First-principles data

Cu₄Nb (R3̄m); r2SCAN; computed VBM–CBM gap: 0.00 eV
Ge₂H₆O₂S (Cmcm); r2SCAN+D3(BJ); computed VBM–CBM gap: 3.40 eV
Mg₃O₈P₂ (Cmce), +2% biaxial strain parallel to (001); B3PW91; computed VBM–CBM gap: 7.19 eV
GaIn₂Zr (I4/mmm); r2SCAN; computed VBM–CBM gap: 0.00 eV
Be₅Cd₃S₄Se₄ (P3m1), external pressure of 12 GPa; sX-LDA; computed VBM–CBM gap: 1.05 eV
C₁₁H₇AuIN (P1̄), external pressure of 2 GPa; HSE06+D3(BJ); computed VBM–CBM gap: 3.17 eV
η-AuSn4 (Ccce); HISS; computed VBM–CBM gap: 0.00 eV
MgZnS2 (P3m1); evGW0@r2SCAN; computed VBM–CBM gap: 4.42 eV
ZrNi2As2 (I4/mmm); HSE06; computed VBM–CBM gap: 0.00 eV
FeCdGa5 (Ama2); PBEsol+DMFT; computed VBM–CBM gap: 0.00 eV
MgPb₃Se₆Sn₂ (P3m1); PBEsol; computed VBM–CBM gap: 0.00 eV
CrCs₂H₆Li (P3̄m1); MS2; computed VBM–CBM gap: 3.40 eV
Ti2GaAl3 (R-3m), on the lattice of Hf2GaAl3; HSE06; computed VBM–CBM gap: 0.00 eV
Ni₄ReY (F4̄3m), at the lattice parameters of YMnNi₄; PBEsol+DMFT; computed VBM–CBM gap: 0.00 eV
HgTe₃Zn₂ (P1), uniaxial strain ε = +1.2% along [001]; r2SCANh; computed VBM–CBM gap: 0.88 eV
BaLaO₆SrTa (Cm); sX-LDA; computed VBM–CBM gap: 4.86 eV
ordered Mg₀.₅Cd₀.₅Se (Amm2); HSE06; computed VBM–CBM gap: 2.35 eV
Br₂S₂Ti (C2/m); PBEsol+DMFT; computed VBM–CBM gap: 0.92 eV
AlTi₃ (P6₃/mmc), +1.2% biaxial strain parallel to (101̄0); optB88-vdW; computed VBM–CBM gap: 0.00 eV; vs experiment: unstrained AlTi3 (P63/mmc): band gap = 0 eV (metallic, no gap)
Se (C2/c); HSE06+D3(BJ); computed VBM–CBM gap: 1.24 eV; vs experiment: Se (P3121): band gap = 1.8 eV (298 K)
C₁₈H₁₂N₂O₂ (P1̄); HSE06+D3(BJ); computed VBM–CBM gap: 1.90 eV; vs experiment: C18H12N2O2 (P-1): optical gap = 2.1 eV (film, UV-Vis absorption onset)
B₂GaN₂Sb (Fmm2), at the lattice parameters of GaB₂N₂As; HSE06; computed VBM–CBM gap: 0.61 eV
AgBi₂LiSe₄ (P2/m); r2SCAN0; computed VBM–CBM gap: 1.62 eV
Pb4CdS5 (I4); r2SCAN; computed VBM–CBM gap: 1.26 eV
AlIr₂Sc₂ (Immm); HSE06; computed VBM–CBM gap: 0.00 eV
Cu₅Mo (Cmmm); SOGGA; computed VBM–CBM gap: 0.00 eV
NiO₈PdPt₂ (P1̄); PBEsol+DMFT; computed VBM–CBM gap: 0.00 eV
ordered Si₀.₅Sn₀.₅ (P4₁22); HSE06; computed VBM–CBM gap: 0.52 eV
NaRhS₂ (R3m); PBEsol+DMFT; computed VBM–CBM gap: 1.24 eV
C₁₀H₆Ga₂F₄N₄ (C2/m), +3% [001] uniaxial strain, lateral dimensions fixed; HSE06+D3(BJ); computed VBM–CBM gap: 4.99 eV
Si2C3 (Imma), +2.4% biaxial strain in the (010) plane, other dimensions held; MS1; computed VBM–CBM gap: 0.00 eV
MgAl2Nb6C3 (Cc); r2SCAN; computed VBM–CBM gap: 0.00 eV